Compound & Symmetry & System & Functional & Remark & Result & experiment \\
\hline
Mg2Ti3 & R-3m & - & DFT (r2SCAN) & - & near-Fermi-level density of states (DOS, window half-width ≈ 0.2 eV) 1.037 states/eV per atom; spin polarization P close to the Fermi level -3.70 %; largest atomic spin magnetic moment 1.062 μ_B & - \\
In3Te4 & R-3m & uniaxial strain ε = +1.5% along [1-100] & r²SCAN+D3(BJ) & - & near-Fermi-level density of states (DOS, window half-width ≈ 0.2 eV) 0.205 states/eV per atom; energy relative to the unstrained structure 1.223 meV/atom; applied uniaxial stress (σ > 0 for tension) 0.803 GPa & - \\
ordered Mg0.5Zn0.5CuGa & P-3m1 & keeping the MgIr2ZnGa2 lattice & r²SCAN+SOC & - & near-Fermi-level density of states (DOS, window half-width ≈ 0.2 eV) 0.250 states/eV per atom & - \\
Au2ScMgSi2 & P-6m2 & - & DFT (r2SCAN) & - & near-Fermi-level density of states (DOS, window half-width ≈ 0.2 eV) 0.313 states/eV per atom & - \\
tetracobalt nitride & Pm-3m & - & mBEEF & - & near-Fermi-level density of states (DOS, window half-width ≈ 0.2 eV) 0.977 states/eV per atom; spin polarization P close to the Fermi level -77.86 %; largest atomic spin magnetic moment 2.037 μ_B & Co4N (Pm-3m): ordered moment 1.43 μB (film, for Co, 300 K, XMCD) \\
PdLa2Mg2 & I4/mmm & keeping the Mg2Sc2Pd lattice & HISS & doubtful & near-Fermi-level density of states (DOS, window half-width ≈ 0.2 eV) 0.688 states/eV per atom & - \\
Sn2Rh & I4/mcm & +2% (001) biaxial strain & vdW-DF-cx & - & near-Fermi-level density of states (DOS, window half-width ≈ 0.2 eV) 0.407 states/eV per atom; average in-plane normal stress (+ tensile, − compressive) 4.423 GPa & - \\
FeLu3Sb & Pm-3m & - & DFT (r2SCAN) & - & near-Fermi-level density of states (DOS, window half-width ≈ 0.2 eV) 1.003 states/eV per atom; Hill-averaged shear modulus GH 25.20 GPa; polycrystalline Young's modulus (Hill) 66.76 GPa; isotropic Poisson ratio (VRH) 0.325; polycrystalline P-wave velocity 3.193 km s⁻¹; shear sound speed (polycrystalline) 1.627 km s⁻¹ & - \\